Ag2CuSn (space group P3m1, no. 156), under an applied pressure of 20 GPa by r²SCAN → average volume per atom 15.5 A^3/atom
ClIn4La3 (space group I4/mcm, no. 140) by PET-OMat-S (machine-learned potential) → average volume per atom 28.5 A^3/atom
β-quartz GeO2 by DFT-LDA → average volume per atom 16.0 A^3/atom [measured: GeO2 (P42/mnm): volume 9.21 Å³/atom (diffraction)]
LuNbS4 (space group I-4m2) by GGA-PBE → average volume per atom 24.3 A^3/atom
O8Ti3W (space group P2/m, no. 10), under an applied pressure of 5 GPa by PET-MAD-S 1.6 (machine-learned potential) → average volume per atom 10.4 A^3/atom
Al5Cu (space group R-3c, no. 167) by EAM (force field) → average volume per atom 16.0 A^3/atom
As2Cd2Sr (space group P-3m1, no. 164) by GGA-PBEsol → average volume per atom 25.0 A^3/atom
MnO (space group R-3m, no. 166), -2% uniaxial strain parallel to [11-20] by PET-OMat-S (machine-learned potential) → average volume per atom 11.4 A^3/atom [measured: unstrained MnO (Fm-3m): volume 10.96 Å³/atom (diffraction)]
CuMgO2 (space group P-6m2, no. 187) by r²SCAN → average volume per atom 10.8 A^3/atom
ordered Mo0.375W0.625N (space group C2/m, no. 12), -2.4% uniaxial strain parallel to [001] by TPSS → average volume per atom 10.0 A^3/atom
ordered Sn0.125Si0.875 (space group Pm, no. 6) by r²SCAN → average volume per atom 21.7 A^3/atom
GaPt8SbSc2 (space group R3m, no. 160), under an applied pressure of 12 GPa by PET-OMAD-S (machine-learned potential) → average volume per atom 16.3 A^3/atom
NiAs-type CrTe (space group P63/mmc, no. 194), +1% uniaxial strain parallel to [11-20] by GGA-PBEsol → average volume per atom 21.0 A^3/atom [measured: unstrained CrTe (P63/mmc): volume 21.31 Å³/atom (diffraction)]
AlBr2Cl2Cu (space group Cm, no. 8) by PET-MAD-S 1.6+D3(BJ) (machine-learned potential) → average volume per atom 22.9 A^3/atom
AlBr4Li (space group P-4m2, no. 115) by revPBE+D3(BJ) → average volume per atom 24.1 A^3/atom
Ba2Se3Sn2Te3 (space group P-6m2, no. 187) by GGA-PBE → average volume per atom 33.4 A^3/atom